Crystal	Space group	Case	Functional	Remark	Result	measured
WRu3	P63/mmc	(10-10) surface	DFT-r2SCAN	-	work function Φ 4.76 eV	-
CuGaGeSiAs2P2	P1	(001)-oriented surface	DFT-r2SCAN	may be polar	surface energy σ 0.92 J m⁻²	-
MgZn2Sb3 (magnesium zinc antimonide)	P2_1/c	temperature: 300	derived from AMSET without the carriers' screening of phonons (r2SCAN's bands fitted to HSE06's, with spin-orbit coupling), and from the phonons' Boltzmann equation (r2SCAN)	-	ZT_max (p-type, T = 600 K, κph scaled from 300 K) 1.30	-
ottemannite Sn2S3	Pnma	carriers: electrons	HSE06 with spin-orbit coupling where it matters	-	effective mass of electrons 0.62 mₑ	-
TiSn3O8	Cmmm	-	DD-r2SCANH with spin-orbit coupling	-	DD-r2SCANH minimum direct gap minus fundamental gap 0.22 eV	-
HfRuP	Pnma	-	DFT-r2SCAN	-	cell volume per atom 14.9 Å³/atom	-
TiZn3Si	P4/nmm	-	DFT-r2SCAN	-	magnetic moment per atom 0.00 μB per atom	-
Sr7Mn4O15 (strontium manganese oxide)	P2_1/c	temperature: 600	r2SCAN+U	-	four-phonon contribution to the total scattering rate of heat-carrying phonons at 600 K (BTE, r2SCAN+U) 19.5 %; r2SCAN+U BTE phonon MFP at 50% thermal conductivity accumulation at 600 K 6.3 nm	-
InGe3Te	P3m1	-	r2SCAN+rVV10	-	G-modulus 22 GPa; elastic modulus (E) 55 GPa	-
CsAu2Zn intermetallic	R-3m	-	DFT-r2SCAN	-	cell volume per atom 29.6 Å³/atom	-
Na5NiO4 (sodium nickel oxide)	Pbca	-	r2SCAN+U	-	maximum on-site magnetic moment 1.86 μ_B; net magnetization 0.00 T; ferromagnetic stabilization energy relative to the lowest competing magnetic order -4 meV per magnetic atom	-
scheelite-type SrMoO4	I4_1/a	temperature: 300	DFT-HSE06	-	lattice thermal conductivity along the most conductive direction at room temperature from the Boltzmann transport equation with HSE06 3.18 W/m-K; isotropic average of κl at room temperature in the absence of isotopic disorder (HSE06 Boltzmann transport calculation) 3.08 W/m-K; Γ_4ph/Γ_total of heat-carrying modes (300 K, BTE, HSE06) 9.6 %; Λ50 at room temperature (phonon BTE, HSE06) 11.5 nm; a-axis lattice thermal conductivity at room temperature (BTE, HSE06) 3.18 W/m-K; lattice thermal conductivity κb at room temperature from HSE06 BTE calculations 3.18 W/m-K	thermal conductivity = 4.04 W/(m K) (in the basal plane, 295 K, quoted from Flournoy and Brixner 1965)